Simulation summary

Compound; Symmetry; Case; Method; Remark; Result; experimental value
SnSrP; P4/nmm; -; r²SCAN; -; lowest optical phonon at the zone centre (negative if imaginary) 53.05 cm⁻¹; -
Pb2SnSTeSe; C2; -; rev-vdW-DF2; doubtful: the cell and its end members may not have kept one structure; energy of mixing from Pb2SnSSe2 and Pb2SnSTe2 in the Imm2 structure 11.51 meV/atom; -
AuBa2O4; I4/mmm; -; HSE; -; lowest optical phonon at the zone centre (negative if imaginary) 83.35 cm⁻¹; -
GaRuMg; Pmmm; (100) plane strained biaxially by +0.8%; r²SCAN; -; volume 18.2 Å³/atom; -
Sn2Si2Ge; R3m; -2.4% uniaxial strain along [0001], other dimensions held; PET-OMat-S (machine-learned potential); -; lowest optical phonon at the zone centre (negative if imaginary) 34.79 cm⁻¹; -
tetragonal PbBaO3; -; (100) plane strained biaxially by -1%; optPBE-vdW; -; volume 16.3 Å³/atom; unstrained PbBaO3 (C2/m): volume = 15.47 Å³/atom (diffraction)
IrGe; P2_13; -; HISS; without LO-TO splitting; highest zone-center phonon 234 cm-1; -
Cs2HSeI; P2_1/m; -; LDA; doubtful; hole mass (harmonic mean over directions) 1.573 m_e; -
VHfTaC3; Imm2; -; PET-OMAD-S (machine-learned potential); -; bulk modulus 261 GPa; -
Cd2Mg2KAs3; R-3m; -; mBEEF; -; volume 25.7 Å³/atom; -
ordered ZnS0.4Se0.4Te0.2; R3m; -; Stillinger-Weber (force field); -; "shear modulus (Hill average) 36.38 GPa; Young's modulus (Hill average) 96.29 GPa; elastic constant C11 153.4 GPa; elastic constant C12 75.29 GPa; elastic constant C13 58.56 GPa; elastic constant C33 132.2 GPa"; -
AlZnCuTi; F-43m; -; r²SCAN; -; electrons' mean free path at 300 K 7.181 nm; -
ordered Sn0.25Ge0.75; P-4m2; -; LAK; -; density of states within about 0.2 eV of the Fermi level 0.026 states/eV per atom; -
rutile GeO2; P4_2/mnm; +4.5% shear deformation between [001] and [110]; B3LYP; without LO-TO splitting; highest zone-center phonon 838 cm-1; unstrained GeO2 (rutile, P42/mnm): highest zone-centre phonon = 870 cm⁻¹ (B2g Raman)
LiHf2Ti; P4/mmm; -; HISS; -; "density of states within about 0.2 eV of the Fermi level 0.488 states/eV per atom; mean Fermi velocity 3.184 10⁵ m/s; shear modulus (Hill average) 46.72 GPa; Young's modulus (Hill average) 112.7 GPa; elastic constant C11 165.0 GPa; elastic constant C12 17.07 GPa"; -
LuAl2N3; Imm2; -; LDA; -; volume 11.9 Å³/atom; -
ordered Cd0.75Hg0.25TlCl; I-42m; (001) plane strained biaxially by +2.4%; PET-OMat-S (machine-learned potential); -; lowest optical phonon at the zone centre (negative if imaginary) -63.10 cm⁻¹; -
HfSe3; P2_1/m; +1.5% shear deformation between [100] and [010]; HSE06+D3(BJ); -; calculated band gap 0.57 eV; unstrained HfSe3 (P21/m): band gap = 1.02 eV
Zr3C2; P-3m1; -; r2SCAN+SOC; -; density of states within about 0.2 eV of the Fermi level 0.515 states/eV per atom; -
Pb6S2TeSe3; Cm; -; GGA-PBEsol; -; formation energy -0.51 eV/atom; -
Al3Ru2; P-3m1; -; r²SCAN; without LO-TO splitting; highest zone-center phonon 371 cm-1; -
GaAgSe2; P3m1; -; LDA; -; volume 24.2 Å³/atom; GaAgSe2 (I-42d): volume = 24.26 Å³/atom (diffraction)
In7As2P5; R3m; -; PET-MAD-S 1.6 (machine-learned potential); -; "elastic constant C44 24.38 GPa; Poisson's ratio (Hill average) 0.305; Vickers hardness (empirical estimate) 4.199 GPa; longitudinal speed of sound in a polycrystal 4.470 km/s; transverse speed of sound in a polycrystal 2.366 km/s; elastic Debye temperature 264.2 K"; -
In2GeTe; I-42d; -; mBJ; -; electron effective mass 0.04 m_e; -